First-principles data

r²SCAN+rVV10 predicts that LaBaPS in P4/nmm has an energy of formation of -2.1 eV/atom.
DFT (r2SCAN) gives BiNi₉ in P4/mmm a volume of 13 Å³/atom.
DFT (r2SCAN) gives TaScN₂ in R3̄m (treated as non-magnetic) a calculated band gap of 0.0 eV.
DFT-PBE gives Re₃P in C2/m a bulk modulus of 261 GPa.
r²SCAN+rVV10 gives TcMn₂RbN₄ in I4̄2m a largest atomic moment of 3.78 μB, a magnetisation of 0.00 T, a size of the spin polarisation at Fermi level of 0.0 % and a lead of parallel spins over the best other order of -140 meV per magnetic atom.
DFT (r2SCAN) gives V₄C₂N in Pnma a volume of 10 Å³/atom.
When Cr2S3 (R-3) is measured, the band gap is 0.98 eV (powder, UV-Vis absorption). DFT-PBE gives rhombohedral Cr2S3 in R-3 a calculated least direct gap of 0.63 eV.
DFT-PBE predicts that BaI2 in I41/amd has a calculated least direct gap of 4.25 eV.
HSEsol gives Ag3Mg8Al3S14 in C2/m a calculated band gap of 1.8 eV.
hybrid DFT (HSE06) gives K2LiScF6 in R-3m a volume of 14 Å³/atom.
DFT (r2SCAN) gives Rh₃Ni₅Mn₈ in Pm3̄m a net moment of 2.3 μB/atom.
hybrid DFT (HSE06) gives OsSbTe in P2₁/c a calculated least direct gap of 1.80 eV.
Experiment gives CaMg3C4O12 (R32) a volume of 10.20 Å³/atom (diffraction). DFT-PBE predicts that CaMg₃C₄O₁₂ in R32 has a volume of 11 Å³/atom.
r²SCAN+U+rVV10 predicts that Co₃Tl₈Cl₁₄ in C2 has an energy of formation of -1.1 eV/atom.
r²SCAN linear response, Monte Carlo gives Co₂Sr₃O₆ in Imm2 a Néel temperature by linear response of 351 K.
DFT (r2SCAN) predicts that CuLiNa₂S₂ in P4/nmm has a density of 2.95 g/cm³ and a cohesive energy of 3.34 eV/atom.
In the lab, GaFeO3 (Pna21) shows an ordered moment of 3.9 μB (for Fe, Fe1 site). In the lab, GaFeO3 (orthorhombic Pc2_1n, Pna21) shows a saturation moment per atom of 0.09 μB (ceramic, 5 K, vibrating sample magnetometry). DFT (r2SCAN) predicts that polar corundum GaFeO₃ has a largest atomic moment of 3.79 μB, a magnetisation of 0.00 T and a lead of parallel spins over the best other order of -222 meV per magnetic atom.
DFT-PBE predicts that CrHfB₄ in Cmmm has a shear modulus of 213.4 GPa and a Young's modulus of 502 GPa.
r²SCAN+rVV10 fit to orders, mean field gives NbFeO₄ in P2₁2₁2 (transition: Néel) a mean-field Néel temperature by the fit to orders of 775 K.
DFT (LDA) gives Mn₃SiC in I4/mcm an energy of formation of -0.3 eV/atom.
DFT (r2SCAN) gives RuTaSi in Ima2 a volume of 15 Å³/atom.
PBEsol, at 300 K with vibrations gives CuLiS in P4/nmm a volume at 300 K with vibrations by PBEsol of 13.98 Å³ per atom.
DFT-PBE predicts that Pt₃PrB in P4mm has a shear modulus of 61 GPa and a Young's modulus of 162 GPa.
DFT (r2SCAN) gives OsNiW in Ama2 an energy of formation of 0.0 eV/atom.
DFT (r2SCAN) gives CeSrN₂ in R3m an energy of formation of -1.3 eV/atom.
DFT (r2SCAN) predicts that SrCu3O4 in Cmmm has a calculated least direct gap of 1.10 eV.
rev-vdW-DF2 predicts that ZrNaS₂ in R3̄m has a net moment of 0.0 μB/atom.
hybrid DFT (HSE06) predicts that Cd₃TeSe₂I₄ in Pm has a calculated least direct gap of 1.68 eV, a density of 4.02 g/cm³ and an energy above competing phases of 30 meV/atom.
In experiments on SnMnCu2Se4 (I-42m), the density is 5.43 g/cm³ (tetragonal, X-ray density). DFT (r2SCAN) predicts that stannite SnMnCu₂Se₄ in I4̄2m has a density of 5.40 g/cm³, an energy above competing phases of 11 meV/atom and a cohesive energy of 3.54 eV/atom.
DFT (r2SCAN) gives LiCaSb in P63/mmc a volume of 25 Å³/atom.
DFT (r2SCAN) gives Fe2Cr4TeS7 in R3m a net moment of 0.3 μB/atom.
In experiments on KBO2 (R-3c), the volume is 14.37 Å³/atom (diffraction). DFT-PBE gives KBO2 in I-42d a volume of 10 Å³/atom.